Computed values

| crystal | symmetry | case | measured | functional | remark | result |
|---|---|---|---|---|---|---|
| CoNi (110) surface | P4/mmm | film 6.9 angstroms in thickness | - | LDA (VWN) | - | density of states within about 0.2 eV of the Fermi energy 1.412 states/eV per atom; spin polarization near the Fermi level -73.85 %; maximum local spin moment 1.811 μ_B |
| L12 Fe3Ni | Pm-3m | - | - | GGA-PBE | - | density of states within about 0.2 eV of the Fermi energy 1.213 states/eV per atom; spin polarization near the Fermi level -59.38 %; maximum local spin moment 2.552 μ_B |
| hcp Zn | - | - | - | GGA-PBEsol | - | density of states within about 0.2 eV of the Fermi energy 0.198 states/eV per atom; Fermi-surface average of v_F 13.75 10⁵ m/s |
| GeSiW | I4mm | - | - | GGA-PBEsol | - | density of states within about 0.2 eV of the Fermi energy 0.160 states/eV per atom; Fermi-surface average of v_F 4.957 10⁵ m/s; Voigt–Reuss–Hill shear modulus 168.1 GPa; Young's modulus (Voigt–Reuss–Hill average) 399.4 GPa; elastic modulus C11 388.2 GPa; elastic modulus C12 137.1 GPa |
| Cd2Th | - | (11-20)-oriented film, thickness ≈ 8 Å, Y substituted for the outermost Th | - | GGA-PBEsol | doubtful | density of states within about 0.2 eV of the Fermi energy 1.001 states/eV per atom |
| Ni2AsBi | P-6m2 | (11-20) surface, 5.7 Å film | - | GGA-PBEsol | - | density of states within about 0.2 eV of the Fermi energy 0.770 states/eV per atom |
| Pt2AgCu4Al3 | Cm | - | - | GGA-PBEsol | - | density of states within about 0.2 eV of the Fermi energy 0.387 states/eV per atom |
| HfZrSe4 | R-3m | (11-20) surface, 7.4 Å film | - | r²SCAN | doubtful | density of states within about 0.2 eV of the Fermi energy 0.193 states/eV per atom |
| CMo | P6_3/mmc | - | - | GGA-PBEsol | - | density of states within about 0.2 eV of the Fermi energy 0.377 states/eV per atom |
| B2 RuAl | Pm-3m | (110) surface, 10.5 Å film | - | GGA-PBEsol | - | density of states within about 0.2 eV of the Fermi energy 0.931 states/eV per atom |
| HfO4Ta (101) surface | P4/mmm | film 11.5 angstroms in thickness | - | GGA-PBEsol | - | density of states within about 0.2 eV of the Fermi energy 0.551 states/eV per atom |
| Ge2MnNi2 (001) surface | Cmcm | film 9.9 angstroms in thickness | - | GGA-PBEsol | - | density of states within about 0.2 eV of the Fermi energy 0.609 states/eV per atom; spin polarization near the Fermi level -9.20 %; maximum local spin moment 3.230 μ_B |
| orthorhombic PtSi | Pnma | (010) surface, 5.4 Å film | - | GGA-PBEsol | doubtful | density of states within about 0.2 eV of the Fermi energy 0.394 states/eV per atom |
| MnP-type PdGe | Pnma | - | - | r2SCAN+D3(BJ)-ATM | - | density of states within about 0.2 eV of the Fermi energy 0.244 states/eV per atom |
| Cu2InLa | - | (110)-oriented film, thickness ≈ 7 Å, Sc substituted for the outermost In | - | PW91 | - | density of states within about 0.2 eV of the Fermi energy 1.065 states/eV per atom |
| α-Zr (0001) surface | P6_3/mmc | film 12.8 angstroms in thickness | - | GGA-PBEsol | - | density of states within about 0.2 eV of the Fermi energy 1.249 states/eV per atom |
| L12 Fe3Ge | - | - | ordered moment 2.2 μB (for Fe, by magnetisation measurements) | GGA-PBEsol | - | density of states within about 0.2 eV of the Fermi energy 0.735 states/eV per atom; Fermi-surface average of v_F 2.588 10⁵ m/s; spin polarization near the Fermi level -64.30 %; maximum local spin moment 2.155 μ_B |
| CdPtSb3 | I4mm | atomically thin sheet, 3-layer stack | - | PBE+D3(BJ) | - | density of states within about 0.2 eV of the Fermi energy 0.511 states/eV per atom |
| CTi | - | (001)-oriented film, thickness ≈ 9 Å, Hf substituted for the outermost Ti | - | r²SCAN | - | density of states within about 0.2 eV of the Fermi energy 0.169 states/eV per atom |
| tetragonal Si2W (001) surface | I4/mmm | film 15.6 angstroms in thickness | - | PW91 | - | density of states within about 0.2 eV of the Fermi energy 0.361 states/eV per atom |
| Al3Ru2 | - | (001)-oriented film, thickness ≈ 7 Å, Ge substituted for the outermost Al | - | r²SCAN | doubtful | density of states within about 0.2 eV of the Fermi energy 0.526 states/eV per atom |
| Ru2Si (001) surface | Pnma | film 3.7 angstroms in thickness | - | GGA-PBEsol | - | density of states within about 0.2 eV of the Fermi energy 0.845 states/eV per atom |
| MoNb2Si6 (001) surface | C222 | film 13.1 angstroms in thickness | - | GGA-PBEsol | - | density of states within about 0.2 eV of the Fermi energy 0.586 states/eV per atom |
| Mo2NbW (010) surface | Cmm2 | film 9.1 angstroms in thickness | - | GGA-PBEsol | - | density of states within about 0.2 eV of the Fermi energy 0.800 states/eV per atom |
| Al8KY | C2/m | - | - | GGA-PBE | - | density of states within about 0.2 eV of the Fermi energy 0.284 states/eV per atom |
| MoP (10-10) surface | P6_3/mmc | film 8.3 angstroms in thickness | - | PW91 | - | density of states within about 0.2 eV of the Fermi energy 0.667 states/eV per atom |
| MnO | - | (001) film, about 11 Å thick, with Fe for the outermost Mn | - | PW91 | - | density of states within about 0.2 eV of the Fermi energy 0.784 states/eV per atom; spin polarization near the Fermi level -14.62 %; maximum local spin moment 4.163 μ_B |
| NbSbSe4 | P2/m | atomically thin sheet, 2-layer stack | - | optB88-vdW | - | density of states within about 0.2 eV of the Fermi energy 0.187 states/eV per atom |
| Au3Li | - | (111)-oriented film, thickness ≈ 9 Å, Pd substituted for the outermost Au | - | GGA-PBEsol | - | density of states within about 0.2 eV of the Fermi energy 0.372 states/eV per atom |
| Ag | - | (11-20)-oriented film, thickness ≈ 7 Å, Cu substituted for the outermost Ag | - | GGA-PBEsol | doubtful: the k-mesh, or the interpolation on it, may be too coarse | density of states within about 0.2 eV of the Fermi energy 0.297 states/eV per atom |
| marcasite-type NiSb2 (001) surface | - | film 11.7 angstroms in thickness | - | r2SCAN+rVV10 | - | density of states within about 0.2 eV of the Fermi energy 0.515 states/eV per atom |
| ordered Hf0.4Zr0.6N (010) surface | Immm | film 9.1 angstroms in thickness | - | GGA-PBEsol | - | density of states within about 0.2 eV of the Fermi energy 0.399 states/eV per atom |